According to PET-MAD-S 1.6 (machine-learned potential), tetragonal MgTl$_2$GeS$_4$ (I$\bar{4}$2m) has a formation enthalpy of -0.8 eV per atom.

At the r²SCAN level, tetragonal SrNbNiAs₂ (#119) shows a formation enthalpy of -0.8 eV per atom.

At the r²SCAN level, In3Al2N2As3 (R3m) shows a formation enthalpy of -0.2 eV per atom.

At the r²SCAN level, trigonal ZnCd$_5$STe$_5$ (P3m1) shows a formation enthalpy of -0.6 eV per atom.

According to r2SCAN+SOC, tetragonal Zn$_4$Pt$_3$Rh (P4/mmm) has a formation enthalpy of -0.6 eV per atom.

At the LDA level, tetragonal Ni$_5$TiSb (P4/mmm) shows a formation enthalpy of -0.3 eV per atom.

According to HSE, tetragonal GaNi$_2$CaSi (I4mm) has a formation enthalpy of -0.5 eV per atom.

At the HSE level, monoclinic Pt$_3$CoCa$_2$ (C2/m) shows a formation enthalpy of -0.9 eV per atom.

According to SCAN+rVV10, tetragonal ordered In$_{0.4}$Ga$_{0.6}$As$_{0.8}$P$_{0.2}$ (I$\bar{4}$m2) has a formation enthalpy of -0.3 eV per atom.

At the GGA-PBEsol level, tetragonal GaZn$_2$V (P4/mmm) shows a formation enthalpy of -0.2 eV per atom.

At the GGA-PBEsol level, La2InGa (P4/mmm) shows a formation enthalpy of -0.5 eV per atom.

According to HSE, CuGePTe (R3m) has a formation enthalpy of 0.0 eV per atom.

When Cs2Te (Pnma) is measured, the formation enthalpy is -363 kJ/mol, or -1.254 eV per atom (at 298.15 K, by solution calorimetry). According to WC, Cs2Te (Fm-3m) has a formation enthalpy of -1.2 eV per atom.

According to r2SCAN+D3(BJ)-ATM, rhombohedral Y$_3$In$_2$Sc$_2$N$_7$ (R3m) has a formation enthalpy of -1.5 eV per atom.

According to HSE, Be2Zn3S4Se (I-4m2) has a formation enthalpy of -1.0 eV per atom.

At the r2SCAN+SOC level, tetragonal Ag$_3$YMg$_2$ (P4/mmm) shows a formation enthalpy of -0.2 eV per atom.